crystal, space group, case, method, remark, result, measured
FeAgF₄, Cmcm, "Sn substitutional on Fe, 1 out of 6", r²SCAN, not the ground state; doubtful, theoretical largest eigenvalue gap in the neighborhood of the Fermi level 1.071 eV; theoretical E_LUMO − E_HOMO 0.000 eV, -
MgCsH₃, R3̄m, "O substitutional on H (site 1 of 2), 3.7% O substitution", vdW-DF-C09, "doubtful: the moment doesn't fit the electron count, so bands are partly filled on this k-mesh", theoretical largest eigenvalue gap in the neighborhood of the Fermi level 3.036 eV; theoretical E_LUMO − E_HOMO 0.000 eV, -
RhHgF₆, R3̄, "neutral Rh self-interstitial, 32-atom simulation cell", r2SCANh, -, theoretical largest eigenvalue gap in the neighborhood of the Fermi level 1.742 eV; theoretical E_LUMO − E_HOMO 0.000 eV; total spin moment ms of the cell 1 Bohr magnetons; highest spin moment of any atom 0.212 Bohr magnetons, -
ScOF, Fddd, "Mg substitutional on Sc, 1 out of 8", GGA-PBEsol, -, theoretical largest eigenvalue gap in the neighborhood of the Fermi level 4.535 eV; theoretical E_LUMO − E_HOMO 0.000 eV, -
Al₃InSc₂N₆, Pmm2, -, AK13, -, theoretical largest eigenvalue gap in the neighborhood of the Fermi level 1.857 eV; theoretical E_LUMO − E_HOMO 1.857 eV, -
GeO, -, "S substituting for O in a sheet, 1 in 16", HISS, -, theoretical largest eigenvalue gap in the neighborhood of the Fermi level 3.855 eV; theoretical E_LUMO − E_HOMO 3.855 eV, -
rhombohedral As₂Te₃, -, "Pt substitutional on Te (3-fold site), 1 out of 21", HLE17, -, theoretical largest eigenvalue gap in the neighborhood of the Fermi level 0.308 eV; theoretical E_LUMO − E_HOMO 0.308 eV, undoped As2Te3 (C2/m): band gap 1.0 eV (298 K)
rutile-type SiO₂, -, "As substitutional on Si, 1 out of 8", HSE03, "doubtful: a missing or small moment may come from starting with too little spin, or none", theoretical largest eigenvalue gap in the neighborhood of the Fermi level 3.103 eV; theoretical E_LUMO − E_HOMO 0.000 eV; total spin moment ms of the cell 0.000 Bohr magnetons; highest spin moment of any atom 0.000 Bohr magnetons, "undoped SiO2 (P42/mnm): optical gap 8.75 eV (single crystal, 290 K, optical absorption threshold)"
3R β-CuCNS, R3m, "Co substituting for Cu, 12.5% Co", HSE, doubtful, theoretical largest eigenvalue gap in the neighborhood of the Fermi level 1.527 eV, "undoped CuCNS (beta, hexagonal (rhombohedral), R3m): band gap 3.6 eV (powder, UV-visible absorption)"
Ti₃SiO₈, Cm, "neutral missing Ti atom (4-fold site), 36-atom simulation cell", HSEsol, -, theoretical largest eigenvalue gap in the neighborhood of the Fermi level 2.325 eV; theoretical E_LUMO − E_HOMO 1.599 eV; total spin moment ms of the cell 4 Bohr magnetons; highest spin moment of any atom 1.348 Bohr magnetons, -
Al₅In₃N₈, Cm, "Sc substitutional on In (site 3 of 3), 1 out of 9", optB88-vdW, -, theoretical largest eigenvalue gap in the neighborhood of the Fermi level 2.028 eV; theoretical E_LUMO − E_HOMO 2.028 eV, -
wolframite-type MoMgO₄, -, "Zr substitutional on Mo, 25% Zr substitution", HSE, -, theoretical largest eigenvalue gap in the neighborhood of the Fermi level 1.980 eV; theoretical E_LUMO − E_HOMO 1.980 eV; total spin moment ms of the cell 2 Bohr magnetons; highest spin moment of any atom 0.813 Bohr magnetons, "MoMgO4 (C2/m): optical gap 4.97 eV (the energy at which the edge's Urbach tails converge, from 100 to 500 K, by optical absorption, on a single crystal)"
Hf2Zr2S3Se5, P1, "neutral Zr vacancy (next to 4 S and 2 Se), 24-atom cell", HSE06+D3(BJ), "doubtful: the cell, or its vacuum, may be too small for this result", theoretical largest eigenvalue gap in the neighborhood of the Fermi level 1.088 eV; theoretical E_LUMO − E_HOMO 1.088 eV, -
α-cristobalite GeO2, P41212, "Be substituting for Ge, 1 in 8", HSE, -, theoretical largest eigenvalue gap in the neighborhood of the Fermi level 2.458 eV; theoretical E_LUMO − E_HOMO 1.566 eV; total spin moment ms of the cell 2 Bohr magnetons; highest spin moment of any atom 0.443 Bohr magnetons, "undoped GeO2 (rutile, P42/mnm): band gap 4.68 eV"
CdMgSeTe, R3m, -, TASK, -, theoretical largest eigenvalue gap in the neighborhood of the Fermi level 2.711 eV; theoretical E_LUMO − E_HOMO 2.711 eV, -
post-perovskite NaZnF3, Cmcm, "neutral F vacancy (site 2 of 2), 30-atom cell", DD-RSH-CAM, -, theoretical largest eigenvalue gap in the neighborhood of the Fermi level 5.988 eV; theoretical E_LUMO − E_HOMO 3.573 eV; total spin moment ms of the cell 1 Bohr magnetons; highest spin moment of any atom 0.146 Bohr magnetons, -